First-principles data

vacancy-ordered double perovskite Br6Cs2Sn (111) surface, 6.2 Å thin film; DFT (PBEsol); theoretical lowest direct bandgap 1.784 eV
Ag2Se (010) surface (Pnma, No. 62), 4.8 Å thin film; HISS+SOC; theoretical lowest direct bandgap 3.262 eV [observed: bulk Ag2Se (P212121): band gap 0.2 eV (polycrystal)]
CaAg2Se2 (P-3m1), (11-20) surface, 8.6 Å film; DFT (PBEsol); theoretical lowest direct bandgap 0.846 eV
Br6KNaTe (P312, No. 149); HSE06 hybrid DFT; theoretical lowest direct bandgap 3.311 eV